We ran GW (G0W0@PBE) on cubic Li₂S (under uniaxial strain of -1% in the [111] direction) and found that its theoretical lowest direct bandgap is 6.147 eV.

We ran r2SCAN meta-GGA on NaTl-type LiAl (under uniaxial strain of +3% in the [111] direction) and found that its resistivity ρ at 300 K is 32 μΩ-cm. Experiment gives unstrained LiAl (Fd-3m) a resistivity of 27 μΩ cm (295 K).

When MoTaCN in P4/mmm, no. 123 is calculated with DFT (PBEsol), the enthalpy of formation is -0.5 eV per atom.

When ordered CdS₀.₅Te₀.₅ in P3m1, no. 156 is calculated with rSCAN, the average volume per atom is 30 Å3/atom.

We ran PBEsol+SOC on TiMo2 in I4/mmm and found that its DOS near E_F (about ±0.2 eV) is 0.768 states/eV per atom and its mean magnitude of the group velocity on the Fermi surface is 4.959 10⁵ m/s.

We ran DFT (PBE) on Rh and found that its average volume per atom is 14 Å3/atom. Measurements on it find a volume of 13.75 Å³/atom (diffraction).

We ran DFT (PBEsol) on L12 Pt₃Sn in Pm3̄m, no. 221 and found that its DOS near E_F (about ±0.4 eV) is 0.338 states/eV per atom, its shear modulus (VRH average) is 67.50 GPa, its Young's modulus E in the Hill approximation is 184.5 GPa, its elastic modulus C11 is 300.4 GPa, its elastic modulus C12 is 196.6 GPa and its elastic modulus C44 is 80.48 GPa.

We ran DFT (PBEsol) on intermetallic TaW₂Mo in Pmmm, no. 47 and found that its DOS near E_F (about ±0.2 eV) is 0.399 states/eV per atom, its mean magnitude of the group velocity on the Fermi surface is 7.678 10⁵ m/s, its shear modulus (VRH average) is 128.4 GPa, its Young's modulus E in the Hill approximation is 335.1 GPa, its ν (Hill average) is 0.305 and its v_L (polycrystal) is 5.232 km s⁻¹.

When CdSb₂O₆ in P3̄1m, no. 162 (constrained to the PbSb₂O₆ lattice) is calculated with DFT (PBEsol), the mean nearest-neighbour (NN) spacing is 2.082 Å and the mean bond length between the Cd site and its 6 nearest neighbours is 2.509 Å.

When the titanium tungsten germanide TiWGe₂ in P4mm, no. 99 is calculated with PET-MAD-S 1.6 (machine-learned potential) (remark: without LO-TO splitting), the ω_max(Γ) is 346 cm⁻¹.

When antifluorite Rh₂P is calculated with DFT (PBEsol), the mass density is 9.531 g/cm^3, the mean nearest-neighbour (NN) spacing is 2.375 Å, the lattice parameter a is 5.485 Å and the mean bond length between the Rh site and its 4 nearest neighbours is 2.375 Å. Experimentally, it has a density of 9.367 g/cm³ (x-ray) and a = 5.516 Å.

We ran DFT (PBE) on antifluorite Mg₂Sn and found that its enthalpy of formation is -0.2 eV per atom. In the lab, it shows a formation enthalpy of -75 kJ/mol, or -0.26 eV/atom (experimental value quoted from earlier work).